Na3LiZr3Se8 [R-3m, no. 166] by r²SCAN => cell volume per atom 24.3 Å3/atom
CaPd3Si2 [Imma, no. 74] by r²SCAN => cell volume per atom 16.7 Å3/atom
GeNbTe6 [C2/m] by r2SCAN+rVV10 => cell volume per atom 29.2 Å3/atom
RhAuBi6 [C2/m, no. 12] by r2SCAN+rVV10 => cell volume per atom 30.1 Å3/atom
Ag5PSe4Cl2 [Amm2, no. 38] by r²SCAN => cell volume per atom 23.6 Å3/atom
Eu5Sn3H [I4/mcm] by r²SCAN => cell volume per atom 29.9 Å3/atom
Ba2AgAs3 [Fmmm, no. 69] by r2SCAN+rVV10 => cell volume per atom 28.2 Å3/atom
delafossite AgNiO2 [R-3m, no. 166] by r2SCAN+U => cell volume per atom 11.5 Å3/atom [lab value: volume 11.45 Å³/atom (diffraction)]
Tl3InBr6 [P42/m] by r2SCAN+rVV10 => cell volume per atom 31.2 Å3/atom
K2YF6 [P-62m, no. 189] by r²SCAN => cell volume per atom 14.9 Å3/atom
BaBiCr2O8 [C2/m] by r2SCAN+U => cell volume per atom 17.8 Å3/atom
Be2(AsO4)(OH)·2H2O [P21/c, no. 14] by r2SCAN+rVV10 => cell volume per atom 9.5 Å3/atom
Fe3Al2 [Fdd2, no. 43] by r²SCAN => cell volume per atom 12.7 Å3/atom
La2Au3 [Cmcm] by r²SCAN => cell volume per atom 26.0 Å3/atom
CoGaIO6 [P-31c, no. 163] by r²SCAN => cell volume per atom 10.8 Å3/atom
C12H13Fe2NO6S2 [P-1] by r2SCAN+rVV10 => cell volume per atom 11.3 Å3/atom [lab value: volume 11.97 Å³/atom (150 K, diffraction)]